With PET-OMat-S (machine-learned potential), we obtain for Ni5Sn in Cmmm (+3% biaxial strain in the (001) plane) an average volume per atom of 12.4 Å^3/atom. With DFT (PBEsol), we obtain for NiRh2S4 in Fd-3m an average volume per atom of 15.7 Å^3/atom. With DFT (PBEsol), we obtain for NaFeO2 (sodium ferrite) in P2/c an average volume per atom of 10.4 Å^3/atom. Measurements on NaFeO2 (Pna21) find a volume of 13.60 Å³/atom (diffraction). Calculations on ordered Sn0.2Ge0.4Si0.4 in Imm2 (+1.5% uniaxial deformation along [100]) with GFN1-xTB (tight binding) yield an average volume per atom of 24.9 Å^3/atom. Calculations on Ca3Ag2In in P4/mmm with PET-OMat-S (machine-learned potential) yield an average volume per atom of 26.8 Å^3/atom. With HSE06+D3, we obtain for C16H28N2O2Zn in C2 an average volume per atom of 8.6 Å^3/atom. In experiments on it, the volume is 8.84 Å³/atom (110 K, diffraction). With HSE06 hybrid DFT, we obtain for LaCuO2 in P63/mmc an average volume per atom of 18.0 Å^3/atom. Measurements on LaCuO2 (R-3m) find a volume of 18.10 Å³/atom (diffraction). With EAM (force field), we obtain for Co2Pt7 in P-31m an average volume per atom of 14.1 Å^3/atom. With r2SCAN meta-GGA, we obtain for Nb4InGaC2 in P-6m2 (-1.6% biaxial strain in the (0001) plane) an average volume per atom of 14.9 Å^3/atom. With r2SCAN meta-GGA, we obtain for NaCaHfNbO6 in F-43m an average volume per atom of 12.9 Å^3/atom. With rVV10, we obtain for C8H6O2 in P21/c an average volume per atom of 9.9 Å^3/atom. With PET-OMAD-S (machine-learned potential), we obtain for Sc2InS in R3m an average volume per atom of 20.3 Å^3/atom. Calculations on WPtNi2Al4 in R3m with r2SCAN meta-GGA yield an average volume per atom of 13.3 Å^3/atom. Calculations on C28H16N2 in C2/c (at 4.5 GPa) with HSE06+D3(BJ) (remark: doubtful: the cell isn't fully relaxed) yield an average volume per atom of 8.3 Å^3/atom. In the lab, C28H16N2 (C2/c) at ambient pressure shows a volume of 10.38 Å³/atom (190 K, diffraction). With PET-OMAD-S (machine-learned potential), we obtain for In3B2SbAs4 in Imm2 an average volume per atom of 22.6 Å^3/atom. With PET-OMat-S+D3(BJ) (machine-learned potential), we obtain for C8H6S2 in P21/c (-1.5% uniaxial strain along [001]) an average volume per atom of 11.6 Å^3/atom. Experimentally, unstrained C8H6S2 (P21/c) has a volume of 11.96 Å³/atom (173 K, diffraction). With rMS-RPBEl, we obtain for RhSi2 in Fm-3m an average volume per atom of 15.1 Å^3/atom. With r2SCAN meta-GGA, we obtain for Pt5FeZn4 in P4/mmm an average volume per atom of 14.2 Å^3/atom. With r2SCAN meta-GGA, we obtain for CsNaTeSe in P3m1 an average volume per atom of 40.5 Å^3/atom. Calculations on Fe3CoNi12 in P4/mmm with DFT (PBEsol) yield an average volume per atom of 10.6 Å^3/atom. Calculations on Zr6CuTe2 in P-62m with PET-MAD-S 1.6 (machine-learned potential) yield an average volume per atom of 21.5 Å^3/atom. With r2SCAN meta-GGA, we obtain for MoRu2Ni in P4/mmm (+1.6% uniaxial deformation along [100]) an average volume per atom of 13.3 Å^3/atom. With rVV10, we obtain for CS2 (carbon disulfide) in Pnma an average volume per atom of 25.0 Å^3/atom. Calculations on 1T-platinum disulfide with r2SCAN+D3(BJ) yield an average volume per atom of 18.5 Å^3/atom. In the lab, it shows a volume of 18.26 Å³/atom (diffraction).